{"formula": "ScInSi2O7", "sg": "Imma", "case": "biaxially strained by -1% in the (001) plane", "xc": "DFT (r2SCAN)", "electron effective mass m* [m₀]": 0.52}
{"formula": "Ca3Sc3Sn2TaO14", "sg": "P321", "case": "P = 6 GPa", "xc": "DFT (PBEsol)", "electron effective mass m* [m₀]": 0.56}
{"formula": "α-PbO", "case": "uniaxially strained by +1% along [100]", "xc": "r2SCAN+rVV10", "electron effective mass m* [m₀]": 0.32}
{"formula": "C2H2N6O4", "sg": "P21/c", "case": "P = 6 GPa", "xc": "EV93", "remark": "doubtful", "electron effective mass m* [m₀]": 4.99}
{"formula": "SrSbS4", "sg": "P-1", "case": "+3% biaxial strain in (001), no Poisson relaxation", "xc": "DFT (r2SCAN)", "electron effective mass m* [m₀]": 0.58}
{"formula": "Cs2MnCl4", "sg": "I4/mmm", "xc": "HISS", "remark": "not the ground state", "electron effective mass m* [m₀]": 0.41}
{"formula": "ZnO", "sg": "P3m1", "case": "+3.6% biaxial strain in (0001), no Poisson relaxation", "xc": "BLYP", "electron effective mass m* [m₀]": 0.13, "measured": "unstrained ZnO (P63mc): electron mass 0.3 m_e"}
{"formula": "PbInAlF6", "sg": "P312", "xc": "DFT (PBEsol)", "remark": "doubtful", "electron effective mass m* [m₀]": 1.72}
{"formula": "C20H16Br2", "sg": "P-1", "case": "P = 3 GPa", "xc": "r2SCAN+D4", "electron effective mass m* [m₀]": 1.24}
{"formula": "C2H12Ga2N2", "sg": "P21/c", "xc": "r2SCAN+D3(BJ)", "remark": "doubtful", "electron effective mass m* [m₀]": 1.14}
{"formula": "Ca2MnSbO6", "sg": "C2/m", "xc": "r2SCAN+rVV10", "remark": "not the ground state", "electron effective mass m* [m₀]": 1.11}
{"formula": "C12H16Cl4N2O6Pt", "sg": "P-1", "case": "at 2 GPa", "xc": "EV93", "electron effective mass m* [m₀]": 1.98}
{"formula": "Rb2ScSbS4", "sg": "P2/m", "xc": "hybrid DFT (HSE06)", "electron effective mass m* [m₀]": 0.40}
{"formula": "InGa3PSb3", "sg": "Amm2", "xc": "TASK", "electron effective mass m* [m₀]": 0.06}
{"formula": "LiBC4N4", "sg": "P-43m", "xc": "SCAN+rVV10", "electron effective mass m* [m₀]": 2.19}
{"formula": "AuInS2", "sg": "P42/m", "case": "biaxially strained by +0.5% in the (001) plane", "xc": "DFT (PBEsol)", "remark": "doubtful: it relaxed to a cell whose proportions differ from the given one's by over 8%", "electron effective mass m* [m₀]": 0.91}
{"formula": "Sc2Al3InN6", "sg": "P1", "xc": "DFT (PBEsol)", "electron effective mass m* [m₀]": 0.36}
{"formula": "Hf3WN6", "sg": "Cmc21", "xc": "DFT (r2SCAN)", "electron effective mass m* [m₀]": 0.85}
{"formula": "ZnSb2O6", "sg": "C2/m", "case": "at 5 GPa", "xc": "DFT (PBEsol)", "electron effective mass m* [m₀]": 0.21}
{"formula": "Cs2Rb2HgSb2", "sg": "R-3m", "case": "biaxially strained by +2% in the (0001) plane", "xc": "PBEsol+D3", "electron effective mass m* [m₀]": 0.27}
{"formula": "CdI2-type SiS2", "xc": "DFT (r2SCAN)", "electron effective mass m* [m₀]": 0.38}
{"formula": "Ag4CuCl5", "sg": "R3m", "case": "biaxially strained by +2.4% in the (0001) plane", "xc": "GFN1-xTB (tight binding)", "electron effective mass m* [m₀]": 0.81}
{"formula": "Rb2TeBr2Cl2I2", "sg": "C2/m", "case": "uniaxially strained by -1.5% along [010]", "xc": "GLLB-SC", "remark": "doubtful", "electron effective mass m* [m₀]": 0.69}
{"formula": "Hg3Bi2S2Cl8", "sg": "C2/m", "case": "biaxially strained by +1.6% in the (100) plane", "xc": "r2SCAN+D3(BJ)", "remark": "doubtful", "electron effective mass m* [m₀]": 1.32}